{"compound": "zinc-blende AlAs", "method": "HSE", "theoretical largest gap near EF [eV]": 2.165, "theoretical highest occupied to lowest unoccupied eigenvalue gap [eV]": 2.165, "measured": "band gap = 2.15 eV (300 K)"}
{"compound": "hexagonal AlS (aluminum sulfide)", "space_group": "#186", "method": "HSE", "theoretical largest gap near EF [eV]": 2.212, "theoretical highest occupied to lowest unoccupied eigenvalue gap [eV]": 2.212}
{"compound": "tetragonal CdS (cadmium sulfide)", "space_group": "#119", "system": "neutral O at an interstitial site (O_i), under +2% of biaxial strain in the (001) plane, 32-atom cell", "method": "SCAN", "theoretical largest gap near EF [eV]": 1.057, "theoretical highest occupied to lowest unoccupied eigenvalue gap [eV]": 1.057, "measured": "undoped CdS (phase not stated): band gap = 2.43 eV (298 K, direct, bulk value)"}
{"compound": "trigonal HfSiC2", "space_group": "#156", "system": "P at the C position (P_C) (next to 1 Si), 1 in 16", "method": "PBE0", "remark": "doubtful", "theoretical largest gap near EF [eV]": 1.034}
{"compound": "rhombohedral ScBi2FeO6 (scandium bismuth iron oxide)", "space_group": "#146", "method": "GGA-PBEsol", "remark": "not the ground state", "theoretical largest gap near EF [eV]": 0.875, "theoretical highest occupied to lowest unoccupied eigenvalue gap [eV]": 0.875}
{"compound": "tetragonal GeSi3", "space_group": "#115", "method": "GGA-PBEsol", "theoretical largest gap near EF [eV]": 0.243, "theoretical highest occupied to lowest unoccupied eigenvalue gap [eV]": 0.243}
{"compound": "Ge2Sb4Se3Te5", "system": "free-standing 2D crystal", "method": "HSE06@PBE", "theoretical largest gap near EF [eV]": 1.017, "theoretical highest occupied to lowest unoccupied eigenvalue gap [eV]": 1.017}
{"compound": "paraelectric SbSI", "system": "Mg at the Sb position (Mg_Sb), 1 in 8", "method": "r2SCAN+D3(BJ)", "theoretical largest gap near EF [eV]": 1.931, "theoretical highest occupied to lowest unoccupied eigenvalue gap [eV]": 0.000, "measured": "undoped SbSI (Pnma): band gap = 1.9 eV (powder, room-temperature diffuse reflectance)"}
{"compound": "triclinic Ge11Si", "space_group": "#1", "system": "neutral Si-on-Ge antisite defect (Si_Ge) (site 3 of 11), 36-atom cell", "method": "HSE", "theoretical largest gap near EF [eV]": 0.851, "theoretical highest occupied to lowest unoccupied eigenvalue gap [eV]": 0.851}
{"compound": "trigonal Ca2AsCl", "space_group": "#156", "system": "Cu at the Ca position (Cu_Ca) (6-fold site), under +1.5% of biaxial strain in the (0001) plane (on the ordered crystal's own axes), 1 in 18", "method": "HSE", "theoretical largest gap near EF [eV]": 1.847, "theoretical highest occupied to lowest unoccupied eigenvalue gap [eV]": 0.542, "highest spin moment of any atom [Bohr magnetons]": 0.186}
{"compound": "tetragonal Al2PAs", "space_group": "#115", "method": "GGA-PBEsol", "theoretical largest gap near EF [eV]": 1.361, "theoretical highest occupied to lowest unoccupied eigenvalue gap [eV]": 1.361}
{"compound": "rhombohedral In2GaAlS6 (indium gallium aluminum sulfide)", "space_group": "#146", "system": "Mo at the In position (Mo_In) (site 1 of 2), 1 in 6", "method": "PBE0", "remark": "doubtful: the moment doesn't fit the electron count, so bands are partly filled on this k-mesh", "theoretical largest gap near EF [eV]": 0.401, "theoretical highest occupied to lowest unoccupied eigenvalue gap [eV]": 0.000, "total magnetization of the cell [Bohr magnetons]": 1.5, "highest spin moment of any atom [Bohr magnetons]": 1.422}
{"compound": "β-Ga2O3", "space_group": "#12", "system": "neutral Ga vacancy (V_Ga) (4-fold site), 30-atom cell", "method": "GGA-PBE", "theoretical largest gap near EF [eV]": 2.086, "theoretical highest occupied to lowest unoccupied eigenvalue gap [eV]": 0.035, "measured": "undoped Ga2O3 (β, C2/m): band gap = 4.8 eV (298 K)"}
{"compound": "Mg4Zn3O7", "space_group": "C2/m", "system": "neutral O vacancy (site 4 of 4), 56-atom cell", "method": "HSE03", "theoretical largest gap near EF [eV]": 2.911, "theoretical highest occupied to lowest unoccupied eigenvalue gap [eV]": 2.911}
{"compound": "cubic Lu2CdS4 (lutetium cadmium sulfide)", "space_group": "#227", "method": "GGA-PBE", "theoretical largest gap near EF [eV]": 1.130, "theoretical highest occupied to lowest unoccupied eigenvalue gap [eV]": 1.130, "measured": "band gap = 2.5 eV (powder, 300 K, optical)"}
{"compound": "tetragonal CaS (calcium sulfide)", "space_group": "#139", "system": "neutral H at an interstitial site (H_i), under -1.5% of biaxial strain in the (001) plane, 32-atom cell", "method": "HSE06@PBE", "remark": "doubtful", "theoretical largest gap near EF [eV]": 1.423, "measured": "undoped CaS (Fm-3m): band gap = 4.43 eV (roughly, an indirect gap between Γ and X, at an unstated temperature)"}
{"compound": "HfZrO4", "space_group": "I41/a", "method": "HSE06@PBE", "theoretical largest gap near EF [eV]": 6.278, "theoretical highest occupied to lowest unoccupied eigenvalue gap [eV]": 6.278}
{"compound": "monoclinic Cu2GaAlO4 (copper gallium aluminum oxide)", "space_group": "#12", "system": "neutral Al vacancy (V_Al), under +2.4% of biaxial strain in the (10-10) plane, 32-atom cell", "method": "r2SCAN+rVV10", "theoretical largest gap near EF [eV]": 0.889, "theoretical highest occupied to lowest unoccupied eigenvalue gap [eV]": 0.000, "measured": "undoped CuAl0.5Ga0.5O2 (alloy, R-3m): band gap = 2.84 eV (optical absorption)"}
{"compound": "In2Ga4SeS5", "system": "neutral S vacancy (V_S) (site 1 of 5) in a sheet, 36-atom cell", "method": "HSE", "theoretical largest gap near EF [eV]": 1.242, "theoretical highest occupied to lowest unoccupied eigenvalue gap [eV]": 1.242}
{"compound": "marcasite FeS2", "space_group": "Pnnm", "method": "HSE", "theoretical largest gap near EF [eV]": 2.436, "theoretical highest occupied to lowest unoccupied eigenvalue gap [eV]": 2.436}
{"compound": "Ga3AlN4", "space_group": "Pm", "system": "In substituting for Ga (site 2 of 3), 1 in 12", "method": "DFT-LDA", "theoretical largest gap near EF [eV]": 2.197, "theoretical highest occupied to lowest unoccupied eigenvalue gap [eV]": 2.197, "measured": "Ga3AlN4 (alloy, P63mc): band gap = 3.95 eV (film, 106 nm, 300 K, spectroscopic ellipsometry)"}
{"compound": "orthorhombic WMo3Te8 (tungsten molybdenum telluride)", "space_group": "#25", "method": "GLLB-SC", "theoretical largest gap near EF [eV]": 1.158, "theoretical highest occupied to lowest unoccupied eigenvalue gap [eV]": 1.158}
{"compound": "PbSn3O4", "system": "Sb substituting for Pb in a sheet, 1 in 4", "method": "GGA-PBEsol", "theoretical largest gap near EF [eV]": 2.624, "theoretical highest occupied to lowest unoccupied eigenvalue gap [eV]": 0.000}
{"compound": "rhombohedral Cd6Se5Te", "space_group": "#146", "system": "neutral Se-on-Cd antisite defect (Se_Cd) (site 3 of 4), 24-atom cell", "method": "GGA-PBEsol", "theoretical largest gap near EF [eV]": 0.709, "theoretical highest occupied to lowest unoccupied eigenvalue gap [eV]": 0.709}
{"compound": "trigonal WMoSe4 (tungsten molybdenum selenide)", "space_group": "#164", "system": "neutral H at an interstitial site (H_i), 36-atom cell", "method": "optB86b-vdW", "theoretical largest gap near EF [eV]": 0.603, "theoretical highest occupied to lowest unoccupied eigenvalue gap [eV]": 0.000, "measured": "Mo0.5W0.5Se2 (monolayer, P63/mmc): optical gap = 1.57 eV (monolayer, 300 K, photoluminescence)"}
{"compound": "monoclinic Sb2SSeI2", "space_group": "#11", "system": "Pb at the Sb position (Pb_Sb) (3-fold site), 1 in 8", "method": "PBE+D3(BJ)", "theoretical largest gap near EF [eV]": 1.426, "theoretical highest occupied to lowest unoccupied eigenvalue gap [eV]": 0.000}
{"compound": "trigonal W3MoS4Se4", "space_group": "#156", "system": "neutral S-on-Se antisite defect (S_Se) (site 3 of 4), 36-atom cell", "method": "HSE06@PBE", "theoretical largest gap near EF [eV]": 1.193, "theoretical highest occupied to lowest unoccupied eigenvalue gap [eV]": 1.193}
{"compound": "rhombohedral Al3GaO6 (aluminum gallium oxide)", "space_group": "#146", "method": "GGA-PBE", "theoretical largest gap near EF [eV]": 4.525, "theoretical highest occupied to lowest unoccupied eigenvalue gap [eV]": 4.525, "measured": "Al3GaO6 (alloy, R-3c): band gap = 7.88 eV (film, XPS energy-loss onset)"}
{"compound": "BN", "space_group": "Cmc21", "system": "neutral B vacancy, under +1% of biaxial strain in the (11-20) plane, 32-atom cell", "method": "GGA-PBEsol", "theoretical largest gap near EF [eV]": 4.375, "theoretical highest occupied to lowest unoccupied eigenvalue gap [eV]": 0.000, "measured": "undoped BN (hexagonal, P63/mmc): band gap = 5.97 eV (single crystal)"}
{"compound": "hexagonal Ge3Si3N8", "space_group": "#174", "method": "PBE+D3(BJ)", "theoretical largest gap near EF [eV]": 2.929, "theoretical highest occupied to lowest unoccupied eigenvalue gap [eV]": 2.929}
{"compound": "tetragonal GeSi2", "space_group": "#119", "method": "PBE0", "theoretical largest gap near EF [eV]": 1.829, "theoretical highest occupied to lowest unoccupied eigenvalue gap [eV]": 1.829}
{"compound": "orthorhombic W3MoSe8 (tungsten molybdenum selenide)", "space_group": "#25", "system": "S at the Se position (S_Se) (site 3 of 4), 1 in 16", "method": "HSE06@PBE", "theoretical largest gap near EF [eV]": 1.271, "theoretical highest occupied to lowest unoccupied eigenvalue gap [eV]": 1.271}